When La5Ge2C2 (110) in Pbam, No. 55 (outermost layer La, subsurface La and C) is calculated with r²SCAN, the WF is 2.97 eV.

We ran r²SCAN on the (010) surface of YCo3P2 in Pmmn (ending in half a plane of Co over YCo3P2) and found that its WF is 4.03 eV.

When Li7Sn2 (100) in Cmmm, No. 65 (outermost layer 2 Li, subsurface Li3Sn) is calculated with r²SCAN, the WF is 2.64 eV.

When the (0001) surface of graphite (C) in P63/mmc (ending in C over C) is calculated with r²SCAN+rVV10, the WF is 4.33 eV. In the lab, it shows a work function of 4.56 eV (graphite (HOPG), (0001) face, UPS secondary electron cut-off).

When Mn2GeC (0001) in P63/mmc, No. 194 (outermost layer a half-occupied layer of Ge, subsurface Mn) is calculated with r²SCAN, the WF is 5.18 eV.

When half-Heusler TaRhSn (110) (outermost layer TaRhSn, subsurface TaRhSn) is calculated with r²SCAN, the WF is 4.39 eV.

When CsCl-type YMg (100) (outermost layer Mg, subsurface Y) is calculated with r²SCAN, the WF is 3.52 eV.

We ran r²SCAN on ZrVAl (001) in Imma, No. 74 (outermost layer a half-occupied layer of V, subsurface Zr) and found that its WF is 3.79 eV.

We ran r²SCAN on the (010) surface of SrLa3O4Se3 in Amm2 (ending in SrLa3O4Se3 over SrLa3O4Se3) and found that its WF is 3.26 eV.

We ran r²SCAN on Sc4C5 (010) in Pbam, No. 55 (outermost layer Sc, subsurface C and Sc) and found that its WF is 3.24 eV.

When the (001) surface of ZrCuGa2 in P4/mmm (ending in ZrCu over 2 Ga) is calculated with r²SCAN, the WF is 3.74 eV.

We ran r²SCAN on HoNi2Ge2 (101) in I4/mmm, No. 139 (outermost layer Ho, subsurface Ni) and found that its WF is 2.66 eV.

We ran r²SCAN on the (111) surface of Cu3AsS4 in P-43m (ending in Cu3As over 4 S) and found that its WF is 4.30 eV.

When YNiGa2 (010) in Cmcm, No. 63 (outermost layer Y, subsurface 2 Ga) is calculated with r²SCAN, the WF is 2.84 eV.

We ran r²SCAN on cubic NpPd3 (110) (outermost layer a half-occupied layer of Pd, subsurface NpPd) and found that its WF is 3.70 eV.

We ran r²SCAN on La2CP (100) in P1, No. 1 (outermost layer La, subsurface P and La) and found that its WF is 2.18 eV.